First-principles data

- monoclinic calcium tellurite (space group P21/c): r²SCAN (remark: doubtful: it includes the strain energy of another functional's geometry) formation energy -2.13 eV/atom [measured: CaTeO3 (phase not stated): formation enthalpy -1123 kJ/mol]
- monoclinic MoPtSe4 (space group C2/m): DFT-LDA density of states within about 0.2 eV of the Fermi level 0.579 states/eV per atom
- tetragonal CdPbF4 (space group P4/mmm): optPBE-vdW volume 15.7 Å³/atom
- orthorhombic cadmium titanate (space group Pnma), +1.6% uniaxial strain along [001]: PET-OMAD-S (machine-learned potential) volume 11.0 Å³/atom [measured: unstrained CdTiO3 (Pna21): volume 11.03 Å³/atom (diffraction)]
- monoclinic Bi2SbS2 (space group C2/m), +3% biaxial strain in the (001) plane: HSE longest distance from Sb to its first shell of neighbours 3.832 Å, strain normal to the (001) plane -2.337 %
- BaSrAgBi (space group F-43m): r²SCAN onset of strong absorption (10 per μm) 0.713 eV, reflectance at 589 nm 33.01 %, refractive index at 589 nm 3.264, extinction coefficient at 589 nm 1.143, refractive index at 193 nm 0.834, extinction coefficient at 193 nm 1.425
- cubic strontium nitride chloride (space group Fd-3m): HSE electron effective mass 0.46 m_e
- PH4Br (space group P4/nmm): GLLB-SC calculated band gap 7.21 eV
- CrCoPt2 (space group P4/mmm), +3% biaxial strain in the (001) plane: MACE-MPA-0 (machine-learned potential) volume 14.3 Å³/atom [measured: unstrained CrCoPt2 (P4/mmm): volume 13.66 Å³/atom (diffraction)]
- trigonal Ta2Hf2S5Se3 (space group P3m1), at 3 GPa: r2SCAN+D3(BJ) lattice constant a 3.501 Å, lattice constant c 23.04 Å, density 7.577 g/cm³, mean distance to the nearest neighbour 2.516 Å, shortest distance from S to its first shell of neighbours 2.475 Å, longest distance from S to its first shell of neighbours 2.490 Å
- monoclinic Rb2SnPbAsBi (space group Cm): HSE energy relative to the P3m1 order with 0% unlike pairs 2.380 meV/atom
- orthorhombic Ir3Ru2NiBa3As6 (space group F222), +2.4% biaxial strain in the (100) plane: MACE-MPA-0 (machine-learned potential) energy relative to the unstrained cell 10.11 meV/atom, mean in-plane stress, positive in tension 2.930 GPa